* Sr2RuTiO6 [P4/mmm, tetragonal]: DFT-PBE (remark: doubtful) total magnetic moment per atom 0.02 μB per atom
* zinc-blende SiC, -1.5% biaxial strain in the (111) plane: GW (G0W0@PBE) calculated band gap Eg 2.14 eV; vs experiment: unstrained SiC (3C, F-43m): band gap 2.39 eV (298 K)
* SnO2 [P6_222, hexagonal]: PBE+D3 electron effective mass 0.35 m0; vs experiment: SnO2 (P42/mnm): electron mass 0.3 m_e (density-of-states)
* cubic ZrO2 [Fm-3m, cubic]: MACE-MPA-0 (machine-learned potential) volume 11.4 Å³/atom; vs experiment: volume 11.34 Å³/atom (diffraction)
* ZrNbMo2 [P2/m]: DFT-PBEsol calculated band gap Eg 0.00 eV
* BeSnAs2 [R3m]: revTPSS volume 22.3 Å³/atom
* LiNbO3-type LiTaO3: DFT-PBE lowest q = 0 optical phonon frequency ν_opt (minus sign if imaginary) 136.9 cm-1
* Bi6S2Se3Te4 [Cm, monoclinic]: hybrid DFT (HSE06) calculated band gap Eg 0.55 eV